Computed values

We ran PBE+D3(BJ) on an atomically thin sheet of Pt$_3$Se$_4$Te$_2$ (double layer, interlayer rotation 180°, Se at the Te top site) and found that its theoretical band gap is 0.00 eV.
When Pb$_2$Cd$_2$Se$_2$TeS (Pm) (m/n superlattice, m = 1, n = 1) is calculated with r2SCAN meta-GGA, the average distance between Te and its 6 nearest neighbours is 3.104 Å and the average distance between S and its 6 nearest neighbours is 2.942 Å.
We ran PBE+D3(BJ) on TaWSe$_4$ (P$\bar{6}$m2) and found that its heat of formation is -0.68 eV per atom.
We ran DFT (PBE) on TiSnSi$_2$Ge$_4$ (P222$_1$) (m/n superlattice, m = 2, n = 2) and found that its heat of formation is 0.20 eV per atom.
When iron diantimonide (Pnnm) is calculated with DFT (PBE) (remark: doubtful), the DOS near E$_F$ (about ±0.4 eV) is 0.661 states/eV per atom and the DOS spin polarization near E$_F$ is -49.97 %.
When ZnHgSTe (P3m1) is calculated with PET-OMat-S (machine-learned potential), the V/N is 28.2 Å^3/atom.
We ran DFT (PBEsol) on Hg4 S1 Se2 Te1 (P3m1, no. 156) (1 + 1 superlattice) and found that its bulk modulus is 49 GPa.
We ran r2SCAN meta-GGA on LaThAg4 (P6/mmm) (2 + 2 superlattice) and found that its DOS near E$_F$ (about ±0.4 eV) is 0.718 states/eV per atom.
We ran PET-OMat-S (machine-learned potential) on Hf$_2$TaNbC$_2$N$_2$ (R3m) (m/n superlattice, m = 2, n = 2) and found that its V/N is 11.6 Å^3/atom.
When an atomically thin sheet of cadmium difluoride (bilayer, 180° twist, F on top of F) is calculated with PBE+D3(BJ), the ionisation energy is 8.77 eV.
We ran PBE+D3(BJ) on an atomically thin sheet of MoSeTe (parallel-stacked bilayer with Se in the hollow position) (remark: doubtful) and found that its ionisation energy is 4.12 eV.
We ran GFN1-xTB (tight binding) on In$_4$P$_2$SbAs (Pmm2) (m/n superlattice, m = 1, n = 1) and found that its V/N is 28.6 Å^3/atom.
We ran DFT (PBEsol) on CsRbO$_2$ (Pmmn) (m/n superlattice, m = 3, n = 3) and found that its harmonic average of the effective mass of holes over crystal directions is 2.319 m₀.
When In2Al2AsPSb2 (Pmm2) (2 + 2 superlattice) is calculated with DFT (PBE), the density ρ is 4.564 g/cm3, the mean NN distance is 2.584 Å, the a-axis lattice constant is 4.301 Å, the b lattice parameter is 4.362 Å, the c-axis lattice parameter is 24.55 Å and the average distance between As and its 4 nearest neighbours is 2.610 Å.
We ran HSEsol on a sheet of BiAsSe2Te (two layers, parallel, Te over Se) (remark: doubtful) and found that its ionisation energy is 6.10 eV.
When CoNiAsP (P-3m1) (2 + 2 superlattice) is calculated with DFT (PBEsol), the theoretical band gap is 0.00 eV.
We ran r2SCAN meta-GGA on antifluorite disodium selenide and found that its V/N is 25.9 Å^3/atom. When it is measured, the volume is 26.31 Å³/atom (diffraction).
When an atomically thin sheet of indium(II) sulfide (double layer, interlayer rotation 180°, S at the In top site) is calculated with DFT-LDA, the ionisation energy is 6.30 eV.
We ran r2SCAN+rVV10 on Sn4SSeTe2 (Pm) and found that its heat of formation is -0.37 eV per atom.
When LiSbS$_3$ (R3c) is calculated with r2SCAN meta-GGA, the theoretical band gap is 0.77 eV.
When PdPtCd$_4$Zn$_2$ (Pmm2) (m/n superlattice, m = 1, n = 1) is calculated with DFT (PBE), the density ρ is 10.23 g/cm3, the mean NN distance is 2.818 Å, the a-axis lattice constant is 3.047 Å, the b lattice parameter is 4.629 Å, the c-axis lattice parameter is 10.15 Å and the average distance between Pt and its 12 nearest neighbours is 2.931 Å.
We ran DFT (PBEsol) on ZrSnS$_3$Te (P2) (m/n superlattice, m = 2, n = 2) and found that its harmonic average of the effective mass of holes over crystal directions is 2.018 m₀.
When an atomically thin sheet of BiInSeTe$_2$ is calculated with SCAN (remark: doubtful), the ionisation energy is 5.67 eV.
We ran DFT (PBEsol) on PdRh (R$\bar{3}$m) (m/n superlattice, m = 2, n = 2) and found that its DOS near E$_F$ (about ±0.4 eV) is 1.544 states/eV per atom, its direction-averaged Drude plasma frequency is 6.835 eV, its basal-plane Drude plasma energy ħω_p is 7.132 eV, its unscreened plasma frequency along c is 6.200 eV, its direction-averaged ρλ is 4.452 10⁻¹⁶ Ω m² and its ab-plane ρ × λ is 4.165 10⁻¹⁶ Ω m².
We ran rSCAN on Ru$_2$Pt$_2$GeSi$_3$ (Pm) and found that its DOS near E$_F$ (about ±0.4 eV) is 0.192 states/eV per atom.
We ran DFT (PBEsol) on Al$_3$PAsSb (P3m1) and found that its theoretical band gap is 0.41 eV.
We ran DFT (PBE) on TaTiNb$_2$C$_2$ (P3m1) (m/n superlattice, m = 2, n = 2) and found that its heat of formation is -0.60 eV per atom.
We ran CHGNet 0.3.0 (machine-learned potential) on VNbO$_4$ (I$\bar{4}$m2) and found that its V/N is 12.8 Å^3/atom.
When an atomically thin sheet of VSSe is calculated with DFT-LDA (remark: doubtful: it includes the strain energy of another functional's geometry), the heat of formation is -0.83 eV per atom.
When AgCuPdSn (Pm) is calculated with DFT (PBE), the DOS near E$_F$ (about ±0.4 eV) is 0.336 states/eV per atom.
We ran rev-vdW-DF2 on an atomically thin sheet of zirconium(IV) telluride and found that its DOS near E$_F$ (about ±0.2 eV) is 0.335 states/eV per atom.
When a sheet of MoSTe is calculated with r2SCAN+D3(BJ) (remark: doubtful), the conduction band minimum below the vacuum level is 4.91 eV.